Crystal; Symmetry; System; measured; Theory; Remark; Calculated energy band gap [eV]
ScKSe2; R-3m; -; -; hybrid DFT (HSE06); -; 2.33
Ag4NaI5; I4/mmm; -; -; hybrid DFT (HSE06); -; 2.05
Nb6GaBi; Pm-3; -; -; hybrid DFT (HSE06); -; 0.00
chalcopyrite AgAlS2; I-42d; -; band gap = 3.13 eV (chalcopyrite); DD-PBE0; -; 3.24
GaInSbP; P4/nmm; using the InGaSbAs cell parameters; -; hybrid DFT (HSE06); -; 0.00
Pt2Te2ClF3; P1; -; -; r2SCAN+rVV10; -; 1.67
lead hexafluorozirconate (PbZrF6); Fm-3m; -; -; DD-RSH-CAM; -; 9.93
InNaFr2F6; Fm-3m; -; -; hybrid DFT (HSE06); -; 7.27
Mg2SrP2; P-3m1; -; -; hybrid DFT (HSE06); -; 2.11
europium dicarbide (EuC2); I4/mmm; -; -; HISS; doubtful; 0.67
γ-trisilicon tetranitride; Fd-3m; shear strain of +3.6% between the [001] and [110] directions; unstrained Si3N4 (Fd-3m): band gap = 4.85 eV (powder, soft X-ray emission and absorption); hybrid DFT (HSE06); -; 4.33
Zn4PbSSe4; R3m; -; -; evGW0@PBEsol; -; 1.09
Ru2Ge3; P-4c2; +3% biaxial strain in the (001) plane, other dimensions held; unstrained Ru2Ge3 (high-temperature, P-4c2): band gap = 0.34 eV (thermal gap); N12-SX; -; 0.87
MgLaZnIn; F-43m; -; -; DFT-PBEsol; -; 0.00
Cs2LiAg3Cl4I2; P1; -; -; r2SCAN+D3(BJ)-ATM+SOC; -; 3.00
Ni3Nb2Mg; P4/mmm; -; -; DFT (LDA); -; 0.00
BiBa4As3O10; P1; using the Ba4BiSb3O10 cell parameters; -; hybrid DFT (HSE06); -; 3.40
Na3HF2; Immm; -; -; DFT (r2SCAN); -; 5.16
MnRb2I4; I4/mmm; (001) biaxial strain, ε = -1.5%; -; PBEsol+DMFT; -; 3.09
AlKH2; Cmcm; -; -; LAK; -; 1.54
Ga2In2P3As; R3m; using the In2Ga2P3Sb cell parameters; -; hybrid DFT (HSE06); -; 0.94
Al2TeSe4; I4/m; (001) biaxial strain, ε = +2%; -; DD-r2SCANH; -; 2.38
lanthanum yttriate (LaYO3); P-6m2; -; -; hybrid DFT (HSE06); -; 3.17
MgSn5; P-62m; +1.5% uniaxial strain along [0001]; -; OFR2; -; 0.00
AlGaIn2As3P; Cm; -; -; hybrid DFT (HSE06); -; 1.27
fct PtCo; -; -2.4% [110] uniaxial strain; unstrained PtCo (phase not stated): band gap = 0 eV (metallic, no gap); BEEF-vdW; -; 0.00
Nb2Se5; C2/m; -; -; hybrid DFT (HSE06); -; 0.00
AlZnCa; C2/m; -; -; N12; -; 0.00
ordered Sc0.75Al0.25N; R-3m; -; -; AM05; doubtful: the gap is so narrow that the bands may be crossed or inverted; 0.10
bct Si; I4/mmm; -; Si (diamond-type): band gap = 1.1 eV (indirect); hybrid DFT (HSE06); -; 0.79
CuIn; P63/mmc; -; -; DFT-PBEsol; -; 0.00
half-Heusler PtTiGe; F-43m; -; -; hybrid DFT (HSE06); -; 1.66